First-principles data

compound	space group	case	functional	remark	highest zone-center phonon [cm⁻¹]	experiment
RuCrTa2	P4/mmm	-	r²SCAN	without LO-TO splitting	302	-
germylpotassium	R3m	-	r²SCAN	without LO-TO splitting	1714	-
RuNiZn2	P4/mmm	on the lattice of FeNiZn2	PBEsol	without LO-TO splitting	291	-
CdCo2P2	I4/mmm	+1.5% biaxial strain in the (100) plane, other dimensions held	MACE-MPA-0 (machine-learned potential)	without LO-TO splitting	361	-
AlGaIn2O6	P-6m2	+2.4% isotropic strain within the (0001) plane	r²SCAN	without LO-TO splitting	761	-
AlLuB2O6	R-3	-	MACE-MPA-0 (machine-learned potential)	without LO-TO splitting	1204	-
WC-type tungsten mononitride	-	+1% isotropic strain within the (10-10) plane	r²SCAN	without LO-TO splitting	458	-
KIBr2	P6_3/mmc	-	PBEsol	without LO-TO splitting	208	-
MoW3S5Se3	P3m1	+1.6% [11-20] uniaxial strain	CHGNet 0.3.0+D3(BJ) (machine-learned potential)	without LO-TO splitting	393	-
Sn4SSe2Te	P2/m	same cell size and shape as Pb4SSe2Te	SevenNet-0 (machine-learned potential)	without LO-TO splitting	165	-
Ni2PtGe3	P4/mmm	-	r²SCAN	without LO-TO splitting	190	-
RhLa2	R-3m	-0.8% isotropic strain within the (0001) plane	PBEsol	doubtful: it relaxed to a cell whose proportions differ from the given one's by over 8%; without LO-TO splitting	133	-
Sc2ZrIn	P4/mmm	+2% biaxial strain in the (001) plane, other dimensions held	LDA	without LO-TO splitting	206	-
Mo7Nb	P4/mmm	-	HSE06	without LO-TO splitting	274	-
8H-carborundum	P6_3mc	pressure: 2 GPa	PBEsol	without LO-TO splitting	952	SiC (3C (zinc blende), F-43m) at ambient pressure: highest zone-centre phonon 797.5 cm⁻¹ (292 K, FTIR reflectance)
GeS2	I-42d	at 2 GPa	PBEsol	without LO-TO splitting	402	-
Al4AsP3	Pmm2	-	PBEsol	without LO-TO splitting	434	-
NiAs-type niobium(II) sulfide	-	+1% [1-100] uniaxial strain	HSE06	without LO-TO splitting	394	-
SnAg2Se3	Imm2	-	MACE-MPA-0 (machine-learned potential)	without LO-TO splitting	207	-
Ga3InP2Sb2	P-4m2	-1% isotropic strain within the (001) plane	r²SCAN	without LO-TO splitting	333	-
Pb2Na2S3	C2/m	+1.5% [001] uniaxial strain	PBEsol	without LO-TO splitting	247	-
AlYLaZn	F-43m	-	HSE06	without LO-TO splitting	219	-
Ga5InP3Sb3	P3m1	pressure: 1 GPa	r²SCAN	without LO-TO splitting	362	-
Rb4BeAs2	R-3m	on the lattice of Cs4BeAs2	PBEsol	without LO-TO splitting	734	-